DFT results

We ran DFT-PBEsol on Ga1 Ni2 Ru1 (Fm-3m) and found that its lowest ω_opt(Γ) (< 0 if imaginary) is 151.1 cm⁻¹.

When w-InN is calculated with DFT-PBEsol, the lowest ω_opt(Γ) (< 0 if imaginary) is 83.65 cm⁻¹.

When Ba1 Ga1 Ge1 H1 (P3m1) (biaxial ε_∥ = +4.5%, (11-20) plane) is calculated with PET-OMat-S (machine-learned potential), the lowest ω_opt(Γ) (< 0 if imaginary) is 79.37 cm⁻¹.

When purple gold (AuAl₂) (ε_[001] = +0.75%, uniaxial) is calculated with EAM (force field), the lowest ω_opt(Γ) (< 0 if imaginary) is 166.1 cm⁻¹.

When antifluorite Mg₂Sn (at 1 GPa) is calculated with DFT-PBEsol, the lowest ω_opt(Γ) (< 0 if imaginary) is 208.0 cm⁻¹.

We ran DFT-PBE on N2 O1 Si2 (Cmc2₁) (ε_[001] = +0.5%, uniaxial) and found that its lowest ω_opt(Γ) (< 0 if imaginary) is 171.8 cm⁻¹, its orientationally averaged electronic relative permittivity ε_r,∞ is 3.361 and its directionally averaged long-wavelength refractive index is 1.833. As measured, unstrained N2 O1 Si2 (Cmc21) has a refractive index of 1.74 (at 589 nm, least principal value).

We ran DFT-PBEsol on Al1 I1 Mg1 Se2 (P2/m) and found that its lowest ω_opt(Γ) (< 0 if imaginary) is 39.07 cm⁻¹, its orientationally averaged electronic relative permittivity ε_r,∞ is 6.636 and its directionally averaged long-wavelength refractive index is 2.576.

When Al1 Mo2 Ni1 (Fm-3m) (at 6 GPa) is calculated with DFT-PBEsol, the lowest ω_opt(Γ) (< 0 if imaginary) is 110.4 cm⁻¹.

When Bi1 O6 Sr2 Ti1 (P4/mmm) is calculated with SevenNet-0 (machine-learned potential), the lowest ω_opt(Γ) (< 0 if imaginary) is -240.7 cm⁻¹.

We ran PET-MAD-S 1.6 (machine-learned potential) on InNbCGe (R3m) (remark: doubtful: it relaxed to a cell whose proportions differ from the given one's by over 8%) and found that its lowest ω_opt(Γ) (< 0 if imaginary) is 36.32 cm⁻¹.

We ran DFT-PBE on Ge1 O3 Sr1 (R32) (at 5 GPa) and found that its lowest ω_opt(Γ) (< 0 if imaginary) is -49.43 cm⁻¹.

We ran DFT (LDA) on ordered Mg₀.₅Zn₀.₅F₂ (Cmmm) and found that its lowest ω_opt(Γ) (< 0 if imaginary) is 58.78 cm⁻¹.

When Pt1 S2 (P-3m1) (biaxial ε_∥ = -1.6%, (0001) plane) is calculated with GFN1-xTB (tight binding), the lowest ω_opt(Γ) (< 0 if imaginary) is -321.2 cm⁻¹.

We ran PBE+D3 on a nanosheet of Al2 B1 N3 (under an in-plane biaxial strain of -2%) and found that its lowest ω_opt(Γ) (< 0 if imaginary) is 110.2 cm⁻¹.

We ran PET-MAD-S 1.6 (machine-learned potential) on Ga1 In2 P3 (I-4m2) (biaxial ε_∥ = -1%, (110) plane) and found that its lowest ω_opt(Γ) (< 0 if imaginary) is 66.42 cm⁻¹.

We ran PET-OMat-S+D3(BJ) (machine-learned potential) on ordered Ge₁.₅Si₁.₅N₄ (R-3m) and found that its lowest ω_opt(Γ) (< 0 if imaginary) is 222.7 cm⁻¹.

When ordered In₀.₅Ga₀.₅P₀.₅As₀.₅ (P3m1) (biaxial ε_∥ = -0.5%, (11-20) plane) is calculated with PET-OMat-S+D3(BJ) (machine-learned potential), the lowest ω_opt(Γ) (< 0 if imaginary) is 44.62 cm⁻¹.

When Ir1 Li2 S3 (C2/m) is calculated with DFT-PBE (remark: doubtful: it relaxed to a cell whose proportions differ from the given one's by over 8%), the lowest ω_opt(Γ) (< 0 if imaginary) is -61.36 cm⁻¹.

When Co2 Nb1 Ti1 (P4/mmm) is calculated with DFT-PBE, the lowest ω_opt(Γ) (< 0 if imaginary) is 130.8 cm⁻¹.

We ran PET-OMat-S (machine-learned potential) on H8 Li2 Ti1 Zn1 (P-1) (remark: doubtful: it relaxed to a cell whose proportions differ from the given one's by over 8%) and found that its lowest ω_opt(Γ) (< 0 if imaginary) is -27.70 cm⁻¹.

When ordered AlSe₀.₅S₀.₅ (P-6m2) (biaxial ε_∥ = -2.25%, (0001) plane) is calculated with PET-OMAD-S+D3(BJ) (machine-learned potential), the lowest ω_opt(Γ) (< 0 if imaginary) is 31.57 cm⁻¹.

We ran PET-MAD-S 1.6 (machine-learned potential) on Al3 C5 Ta3 (P6₃/mmc) and found that its lowest ω_opt(Γ) (< 0 if imaginary) is -45.73 cm⁻¹.

We ran PET-MAD-S 1.6 (machine-learned potential) on Zr5Al2C3 (R-3m) and found that its lowest ω_opt(Γ) (< 0 if imaginary) is 59.72 cm⁻¹.

We ran DFT-PBE on Al1 N1 (F-43m) (biaxially strained by +1.6% in the (110) plane, cell otherwise fixed) and found that its lowest ω_opt(Γ) (< 0 if imaginary) is 599.0 cm⁻¹, its orientationally averaged electronic relative permittivity ε_r,∞ is 4.688 and its directionally averaged long-wavelength refractive index is 2.165. When unstrained Al1 N1 (wurtzite, P63mc) is measured, the refractive index is 2.2 (300 K). When unstrained Al1 N1 (zinc blende, F-43m) is measured, the electronic permittivity is 4.2.